Calculated properties

Calculations on C22H24N2O18 (P-1) with HSE06 hybrid DFT yield a computed least direct gap of 4.15 eV and a computed band gap with spin-orbit coupling of 4.15 eV.
With HSE06 hybrid DFT, we obtain for Na3Sr2SbO6 (C2/m) a computed least direct gap of 4.03 eV, a computed band gap with spin-orbit coupling of 4.02 eV and a computed least direct gap with spin-orbit coupling of 4.04 eV.
Calculations on CsYBe2F8 (R32) with HSE06 hybrid DFT yield a computed least direct gap of 8.93 eV and a computed band gap with spin-orbit coupling of 8.83 eV.
With HSE06 hybrid DFT, we obtain for RbAuH4 (C2/c) a computed least direct gap of 4.97 eV, a computed band gap with spin-orbit coupling of 4.52 eV and a computed least direct gap with spin-orbit coupling of 4.87 eV.
Calculations on Rb2MgIBr3 (Immm) with HSE06 hybrid DFT yield a computed least direct gap of 4.80 eV, a computed band gap with spin-orbit coupling of 4.31 eV and a computed least direct gap with spin-orbit coupling of 4.59 eV.
Calculations on Rb3TiCl4F2 (I4/mmm) with r2SCAN+U+rVV10 yield a computed least direct gap of 2.63 eV.
Calculations on AgInGeS4 (I-4) with HSE06 hybrid DFT yield a computed least direct gap of 2.62 eV and a computed band gap with spin-orbit coupling of 2.59 eV.
Calculations on Ba4Au2AsP (P2/m) with HSE06 hybrid DFT yield a computed least direct gap of 1.08 eV, a computed band gap with spin-orbit coupling of 0.94 eV and a computed least direct gap with spin-orbit coupling of 0.96 eV.
With HSE06 hybrid DFT, we obtain for CuTi(PO4)2 (P21/m) a computed least direct gap of 4.10 eV.
Calculations on RbHgNpTe3 (Cmcm) with HSE06 hybrid DFT yield a computed least direct gap of 1.21 eV.
Calculations on C14H18Br2I2N2 (P-1) with HSE06 hybrid DFT yield a computed least direct gap of 3.52 eV, a computed band gap with spin-orbit coupling of 3.33 eV and a computed least direct gap with spin-orbit coupling of 3.34 eV.
Calculations on wurtz-stannite Ag2CdGeS4 with HSE06 hybrid DFT yield a computed least direct gap of 1.76 eV and a computed band gap with spin-orbit coupling of 1.75 eV. In experiments on Ag2CdGeS4 (Pna21), the optical gap is 2.32 eV (at an unstated temperature, by diffuse reflectance spectroscopy). In experiments on Ag2CdGeS4 (Pna21), the band gap is 2.32 eV (UV/vis/NIR diffuse reflectance).
With HSE06 hybrid DFT, we obtain for FrCuF5 (Immm) a computed least direct gap of 2.57 eV and a computed band gap with spin-orbit coupling of 2.49 eV.
Calculations on LiMoP2O7 (P21) with HSE06 hybrid DFT yield a computed least direct gap of 4.40 eV.
With HSE06 hybrid DFT, we obtain for Nb9O21(AsO4) (C2) a computed least direct gap of 3.84 eV and a computed band gap with spin-orbit coupling of 3.73 eV.
Calculations on Fr3WH7 (Fmm2) with r2SCAN meta-GGA yield a computed least direct gap of 1.73 eV and a computed band gap with spin-orbit coupling of 1.65 eV.